Cu5Ga2Al3O10 (R-3m) by r²SCAN => V/N 10.3 Å³/atom
Ge3SiO8 (Cmmm) by r²SCAN => V/N 8.9 Å³/atom
Zr2TiN (Immm) by r²SCAN => V/N 16.9 Å³/atom
DyHfHg2 (Fm-3m) by r²SCAN => V/N 22.8 Å³/atom
NF3 (P213) by r2SCAN+rVV10 => V/N 13.9 Å³/atom
alpha-GeTe (R3m) by r2SCAN+rVV10 => V/N 27.2 Å³/atom [experiment: GeTe (Fm-3m): volume 27.16 Å³/atom (diffraction)]
Dy2Fe2Te (P6_3/mmc) by r²SCAN => V/N 22.1 Å³/atom
MgGa2HfN4 (R-3m) by r²SCAN => V/N 11.5 Å³/atom
ScNb9 (P4/m) by r²SCAN => V/N 18.6 Å³/atom
SrCu4Zn2 (P2_1/c) by r²SCAN => V/N 15.8 Å³/atom
germanium oxide (C2/c) by B3LYP => V/N 13.7 Å³/atom [experiment: GeO2 (P42/mnm): volume 9.26 Å³/atom (diffraction)]
ThAu2Sn (Fm-3m) by r²SCAN => V/N 23.0 Å³/atom
Cs3Ag (P2_1/m) by r²SCAN => V/N 83.8 Å³/atom
Rb3K3BaHfNb6O21 (P1) by r²SCAN => V/N 13.5 Å³/atom
Na2BaMo2O8 (C2/c) by r²SCAN => V/N 15.4 Å³/atom
Ga3Mo4Se10S (P321) by r2SCAN+rVV10 => V/N 22.2 Å³/atom
RaSc2O4 (C2/c) by r²SCAN => V/N 14.4 Å³/atom
ReRuB4 (Pmma) by r²SCAN => V/N 8.9 Å³/atom
ZnSnGe4As2 (P-4m2) by r2SCAN+rVV10 => V/N 23.9 Å³/atom
Pd2S (P4_2/nnm) by r²SCAN => V/N 18.2 Å³/atom
TeSeO4 (P21) by r2SCAN+rVV10 => V/N 14.1 Å³/atom [experiment: TeSeO4 (P1): volume 15.14 Å³/atom (diffraction)]
RbCu3Se2 (C2) by r2SCAN+rVV10 => V/N 20.1 Å³/atom
TiTe5 (Cmcm) by rev-vdW-DF2 => V/N 31.5 Å³/atom
D022-TiGa3 (I4/mmm) by r²SCAN => V/N 15.4 Å³/atom [experiment: volume 15.67 Å³/atom (diffraction)]
NaLiMnTe2 (P3m1) by r2SCAN+rVV10 => V/N 26.6 Å³/atom
LaPaO4 (I4_1/amd) by r²SCAN => V/N 14.0 Å³/atom
Fe2GeO5 (Imm2) by r2SCAN+U => V/N 11.1 Å³/atom
Ag2ZnGeS4 (P-42m) by r²SCAN => V/N 21.4 Å³/atom
In4As3Se (I-42m) by r2SCAN+rVV10 => V/N 29.5 Å³/atom
Sr2SnO4 (Pbam) by r²SCAN => V/N 14.8 Å³/atom
CaCuZnAl3 (P-6m2) by r²SCAN => V/N 17.6 Å³/atom
RhSn3 (Cmce) by r2SCAN+rVV10 => V/N 21.6 Å³/atom